Ta₂AsO₆F (space group Imma) by HSE06 with spin-orbit coupling where it matters, over all directions -> m_e* 0.78 mₑ
AlYCO (space group P6₃mc) by r2SCAN, without spin-orbit coupling, over all directions -> m_e* 0.51 mₑ
SnHgTl₂S₄ (space group I-42m) by HSE06 with spin-orbit coupling where it matters, over all directions -> m_e* 0.53 mₑ
Sb₂Se₂S (space group R-3m), carriers: electrons by HSE06 with spin-orbit coupling where it matters -> m_e* 0.17 mₑ
GaZnAgSe₃ (space group Cm) by HSE06 with spin-orbit coupling where it matters, over all directions -> m_e* 0.13 mₑ
Ge₂Te₃ (space group P-1), carriers: electrons by HSE06 with spin-orbit coupling where it matters, over all directions -> m_e* 0.52 mₑ
zirconium nickel tin half-Heusler by r2SCAN, without spin-orbit coupling, over all directions -> m_e* 0.60 mₑ [experiment: ZrNiSn (F-43m): electron mass 2.9 mₑ (a density-of-states mass, with all three valleys, at 17 K, by angle-resolved photoemission, on a single crystal doped with antimony)]
CaFe2O4-type strontium indate by r2SCAN+rVV10, without spin-orbit coupling, over all directions -> m_e* 0.28 mₑ